First-principles data

* Hg5Se4Te (space group I-4m2): DFT (LDA) stiffness matrix element C44 21.11 GPa, isotropic Poisson ratio (VRH) 0.380, aggregate compressional wave velocity VP 2.997 km s⁻¹, polycrystalline shear wave velocity 1.321 km s⁻¹, Debye characteristic temperature from elastic data 144.1 K
* trigonal Al₂In₃BN₆ (space group #157): PET-OMat-S (machine-learned potential) stiffness matrix element C44 71.63 GPa, isotropic Poisson ratio (VRH) 0.287, aggregate compressional wave velocity VP 6.913 km s⁻¹, polycrystalline shear wave velocity 3.776 km s⁻¹, Debye characteristic temperature from elastic data 543.1 K
* CsAlSiO4 (space group P63): SevenNet-l3i5 (machine-learned potential) stiffness matrix element C44 43.30 GPa, isotropic Poisson ratio (VRH) 0.232, aggregate compressional wave velocity VP 5.913 km s⁻¹, polycrystalline shear wave velocity 3.494 km s⁻¹, Debye characteristic temperature from elastic data 451.8 K
* rocksalt VC: AM05 stiffness matrix element C44 197.8 GPa, isotropic Poisson ratio (VRH) 0.215, aggregate compressional wave velocity VP 10.27 km s⁻¹, polycrystalline shear wave velocity 6.181 km s⁻¹, Debye characteristic temperature from elastic data 987.7 K; vs measured: Poisson's ratio = 0.22 (298 K)
* trigonal NiCo₂Nb₃Si₃ (space group #156): PET-OMat-S (machine-learned potential) stiffness matrix element C44 46.56 GPa, isotropic Poisson ratio (VRH) 0.337, aggregate compressional wave velocity VP 6.126 km s⁻¹, polycrystalline shear wave velocity 3.039 km s⁻¹, Debye characteristic temperature from elastic data 409.2 K
* PbSi5C6 (space group P3m1): PET-OMat-S (machine-learned potential) stiffness matrix element C44 107.0 GPa, isotropic Poisson ratio (VRH) 0.191, aggregate compressional wave velocity VP 8.414 km s⁻¹, polycrystalline shear wave velocity 5.200 km s⁻¹, Debye characteristic temperature from elastic data 752.6 K
* Au: WC stiffness matrix element C44 34.93 GPa, isotropic Poisson ratio (VRH) 0.435, aggregate compressional wave velocity VP 3.277 km s⁻¹, polycrystalline shear wave velocity 1.112 km s⁻¹, Debye characteristic temperature from elastic data 146.1 K; vs measured: C44 = 42 GPa (fcc), Poisson's ratio = 0.42 (hard drawn), longitudinal speed of sound = 3240 m/s (293 K, hard drawn), transverse speed of sound = 1.2 km/s (polycrystal, 295 K), Debye temperature = 165 K (fcc, 0 K, calorimetric)
* rhombohedral Pt₃FeNb₂ (space group #166): MACE-MPA-0 (machine-learned potential) (remark: not the ground state) stiffness matrix element C44 97.30 GPa, isotropic Poisson ratio (VRH) 0.283, aggregate compressional wave velocity VP 4.973 km s⁻¹, polycrystalline shear wave velocity 2.734 km s⁻¹, Debye characteristic temperature from elastic data 360.1 K
* trigonal Al₆P₅As (space group #156): GFN1-xTB (tight binding) stiffness matrix element C44 29.34 GPa
* tetragonal Nb₂S₅ (space group #139): SevenNet-0 (machine-learned potential) stiffness matrix element C44 8.72 GPa
* trigonal CaLi₂SiO₄ (space group #152): MACE-MPA-0 (machine-learned potential) stiffness matrix element C44 61.42 GPa, isotropic Poisson ratio (VRH) 0.231, aggregate compressional wave velocity VP 7.493 km s⁻¹, polycrystalline shear wave velocity 4.435 km s⁻¹, Debye characteristic temperature from elastic data 654.7 K
* PbFCl-type LaOI (space group #129): PET-OMat-S+D3(BJ) (machine-learned potential) (remark: doubtful: it relaxed to a cell whose proportions differ from the given one's by over 8%) stiffness matrix element C44 13.33 GPa, isotropic Poisson ratio (VRH) 0.218
* rhombohedral TiBi₂LaO₆ (space group #146): PET-OMat-S (machine-learned potential) stiffness matrix element C44 24.63 GPa, isotropic Poisson ratio (VRH) 0.368, aggregate compressional wave velocity VP 3.992 km s⁻¹, polycrystalline shear wave velocity 1.826 km s⁻¹, Debye characteristic temperature from elastic data 247.5 K
* NiZnTe2 (space group R3m): MACE-MPA-0 (machine-learned potential) stiffness matrix element C44 16.18 GPa, isotropic Poisson ratio (VRH) 0.353, aggregate compressional wave velocity VP 3.568 km s⁻¹, polycrystalline shear wave velocity 1.701 km s⁻¹, Debye characteristic temperature from elastic data 191.2 K
* tetragonal SnHgCdTe₄ (space group #82): PET-OMat-S (machine-learned potential) stiffness matrix element C44 13.72 GPa
* trigonal Pb₃CGe₂ (space group #156): PET-OMat-S (machine-learned potential) stiffness matrix element C44 17.65 GPa, isotropic Poisson ratio (VRH) 0.323, aggregate compressional wave velocity VP 2.932 km s⁻¹, polycrystalline shear wave velocity 1.499 km s⁻¹, Debye characteristic temperature from elastic data 163.4 K